Simulation summary

| Formula | Symmetry | Functional | Cell volume per atom [Å3/atom] | experiment |
|---|---|---|---|---|
| Pb₂TeSe | R3̄m | r2SCAN+rVV10 | 31.4 | - |
| NaAl₆Ge | Cmcm | r2SCAN+rVV10 | 17.7 | - |
| ZrIrBe | Pnma | r2SCAN | 14.8 | - |
| chalcopyrite silver gallium telluride | - | r2SCAN+rVV10 | 30.2 | volume 29.51 Å³/atom (diffraction) |